Computed values

At the r²SCAN level, Ba substituting for Rb in Rb2VF4 (I4/mmm) (1 in 8) shows a unit cell dimension a of 4.191 Å, a lattice constant c of 14.07 Å, a mean dopant-site bond length (CN = 9) of 2.779 Å and a volume change per atom of 3.326 %. According to HSE, La3CoGaS7 (P63) has a unit cell dimension a of 10.13 Å and a lattice constant c of 6.162 Å. In experiments on it, a = 10.169, c = 6.008 Å (173 K, diffraction). At the r²SCAN level, RuPt2Ni2Al5 (P4mm) shows a unit cell dimension a of 3.002 Å and a lattice constant c of 14.56 Å. According to HSE, a magnesium atom occupying a lithium lattice site (Mg_{Li}) in LiO (P42/mnm) (1 in 16) has a unit cell dimension a of 4.777 Å, a lattice constant c of 3.439 Å, a mean dopant-site bond length (CN = 4) of 1.956 Å and a volume change per atom of 1.230 %. According to r²SCAN, a silicon atom occupying a gallium lattice site (Si_{Ga}) in MAX-phase Nb2GaC (1 in 8) has a unit cell dimension a of 3.143 Å, a lattice constant c of 13.45 Å, a mean dopant-site bond length (CN = 12) of 2.957 Å and a volume change per atom of -0.518 %. According to r²SCAN, MgNbOsGa (F-43m) has a unit cell dimension a of 6.272 Å. According to GGA-PBEsol, a tungsten atom occupying a titanium lattice site (W_{Ti}) in TiIrRhGa (I-4m2) (1 in 8) has a unit cell dimension a of 4.028 Å, a lattice constant c of 6.920 Å, a mean dopant-site bond length (CN = 12) of 2.718 Å and a volume change per atom of 0.395 %. At the r²SCAN+D3(BJ) level, BiInSb2Te6 (Cm) shows a unit cell dimension a of 7.457 Å, a unit-cell edge length b of 4.305 Å and a lattice constant c of 20.69 Å. At the HSE level, a chromium atom occupying a silicon lattice site (Cr_{Si}) in Lu2Si2O7 (C2/m) (1 in 6) shows a unit cell dimension a of 6.726 Å, a unit-cell edge length b of 8.922 Å, a lattice constant c of 4.787 Å, a mean dopant-site bond length (CN = 4) of 1.757 Å and a volume change per atom of 1.233 %. According to rev-vdW-DF2, PuOI (P4/nmm) has a unit cell dimension a of 3.980 Å, a lattice constant c of 9.091 Å, a density of 8.922 g/cm3, a mean nearest-neighbour distance of 2.657 Å and a mean spacing of neighbouring layers of 9.091 Å. In the lab, PuOI (P4/nmm) shows a = 4.03, c = 9.15 Å (PbFCl type) and a density of 8.46 g/cm³ (tetragonal, PbFCl type). At the HSE level, Cl substituting for Se (next to 1 Be) in MgBeSe2 (Cm) (1 in 24) shows a unit cell dimension a of 12.90 Å, a unit-cell edge length b of 3.848 Å, a lattice constant c of 6.957 Å, an average nearest-neighbor distance at the doped site of 2.453 Å and a volume change per atom of 0.069 %. According to r²SCAN, an aluminum atom occupying a nickel lattice site (Al_{Ni}) in V3Ni (Pm-3n) (1 in 8) has a unit cell dimension a of 4.652 Å, a mean dopant-site bond length (CN = 12) of 2.616 Å and a volume change per atom of 1.061 %. According to GGA-PBEsol, Os substituting for Fe (9-fold site) in Fe3Al4 (I4/mmm) (1 in 15) has a unit cell dimension a of 2.981 Å, a lattice constant c of 19.70 Å, a mean dopant-site bond length (CN = 9) of 2.557 Å and a volume change per atom of 0.857 %. According to r²SCAN, KTcCl6 (R-3m) has a unit cell dimension a of 9.258 Å, a lattice constant c of 8.391 Å, a density of 2.797 g/cm3, a mean nearest-neighbour distance of 2.445 Å and a mean separation ⟨d⟩ between potassium and its 12 closest neighbors of 3.445 Å. At the r²SCAN level, Co2ZnSi (P4/mmm) shows a unit cell dimension a of 2.705 Å, a lattice constant c of 5.909 Å, a density of 8.117 g/cm3, a mean nearest-neighbour distance of 2.372 Å and a minimum interatomic distance of 2.323 Å. According to r²SCAN, RuNi3Al4 (P4/mmm) has a unit cell dimension a of 2.956 Å and a lattice constant c of 11.16 Å.